Simulation summary

Ba-Ag-Sn compound BaAg6Sn2 (R-3m) by r²SCAN+rVV10 → volume 23.3 A^3/atom
scandium trihydroxide (Sc(OH)3) (R-3) by HSE06 → volume 8.7 A^3/atom
(NH4)2C4O6N8·2H2O (P-1) by r²SCAN+rVV10 → volume 8.9 A^3/atom [measured: volume 9.45 Å³/atom (173 K, diffraction)]
In4GeSb4 (I4/m) by r²SCAN+rVV10 → volume 31.2 A^3/atom
Ti3NbIn2N2 (titanium niobium indium nitride) (P3m1) by r²SCAN → volume 14.6 A^3/atom
Ca7CuPd8Te8O48 (P-1) by r²SCANh → volume 12.6 A^3/atom
Ba7SrGa32O56 (C2) by r²SCAN → volume 14.9 A^3/atom
La3BiO6 (lanthanum bismuth oxide) (R-3), no spin by r²SCANh → volume 18.0 A^3/atom